Simulation summary

beta-Ti4Bi2O11
functional: DFT (r2SCAN)
formation energy per atom: -2.8 eV atom⁻¹

ZnBiO3 (space group R3, No. 146)
functional: DFT (r2SCAN)
calculated density: 8.44 g/cm³
energy above the convex hull of competing phases: 116 meV/atom
energy of cohesion: 3.65 eV atom⁻¹

rutile CrO2
functional: r2SCAN+U
average volume per atom: 9 A^3/atom
experimental value: volume 9.50 Å³/atom (diffraction)

InZrPd2 (space group Fm-3m, No. 225)
functional: DFT (r2SCAN)
shear modulus: 36 GPa
E: 101 GPa